## NbBi (space group I41md)
PBE results
incompressibility: 109 GPa

## SnGe2SiO8 (space group Pmmm), uniaxial strain ε = -2% along [010]
rigid-ion Morse (force field) results
volume per atom: 10 A^3/atom

## Pb2SnTiO6 (space group R3m), (0001) biaxial strain, ε = +2%
PBE results
remark: without LO-TO splitting
top zone-centre optical mode: 706 cm^-1

## silver arsenide (space group Pm-3m)
PBE results
Poisson's ratio (Voigt–Reuss–Hill average): 0.379
polycrystalline longitudinal elastic wave velocity vl: 3.629 km s⁻¹
polycrystalline transverse sound velocity: 1.603 km s⁻¹
Debye characteristic temperature from elastic data: 203.8 K

## cubic SrSnO3 (space group Pm-3m), at 4 GPa
WC results
computed band-gap energy: 1.6 eV
experiment: SrSnO3 (Pnma) at ambient pressure: band gap = 4.1 eV

## GaAlSb2 (space group P-4m2), (001) biaxial strain, ε = -3%
r²SCAN results
remark: without LO-TO splitting
top zone-centre optical mode: 345 cm^-1

## IrCoSi4 (space group R-3m), P = 1.5 GPa
LAK results
average DOS within approximately ±0.2 eV of the Fermi level: 0.284 states/eV per atom

## 2H-silicon carbide (space group P63mc), uniaxial strain ε = -1.5% along [11-20]
SevenNet-l3i5 (machine-learned potential) results
lowest q = 0 optical phonon frequency ν_opt (minus sign if imaginary): 235.4 cm^-1